Calculated properties

1. CeCaO3 (#62): DFT (r2SCAN) calculated band-gap energy 2.63 eV
2. NpBiCs2O6 (#225): hybrid DFT (HSE06) calculated band-gap energy 2.55 eV
3. LaTe2 (#189): DFT (PBE) calculated band-gap energy 0.00 eV
4. Ba7Sb2 (#123), NM calculation: DFT (r2SCAN) calculated band-gap energy 0.00 eV
5. Rb4Sn9 (I4mm): hybrid DFT (HSE06) calculated band-gap energy 1.63 eV
6. CdGaAlS4 (I-4): r2SCANh calculated band-gap energy 3.79 eV
7. cubic CaKF3: hybrid DFT (HSE06) calculated band-gap energy 8.38 eV; vs expt.: CaKF3 (Pnma): band gap = 10.86 eV
8. ZnBr2 (#166): hybrid DFT (HSE06) calculated band-gap energy 4.42 eV
9. CdWCl6 (P-6m2): hybrid DFT (HSE06) calculated band-gap energy 1.79 eV
10. MnKO2 (#33): r2SCAN+U calculated band-gap energy 0.87 eV
11. Zn4TeS3 (#121): hybrid DFT (HSE06) calculated band-gap energy 2.74 eV
12. LaAu2Si2 (I4/mmm): DFT (r2SCAN) calculated band-gap energy 0.00 eV
13. MgZn2N2 (P-3m1): DD-RSH-CAM with spin-orbit coupling calculated band-gap energy 1.63 eV
14. NiCaO3 (#194): r2SCAN+U calculated band-gap energy 1.61 eV
15. Ba3GeO (#221): hybrid DFT (HSE06) calculated band-gap energy 0.00 eV; vs expt.: Ba3GeO (Pnma): optical gap = 0.58 eV (at an unstated temperature, by diffuse reflectance, on a polycrystal)
16. RbCaCrF5 (Pmmm): r2SCAN+U+rVV10 calculated band-gap energy 3.37 eV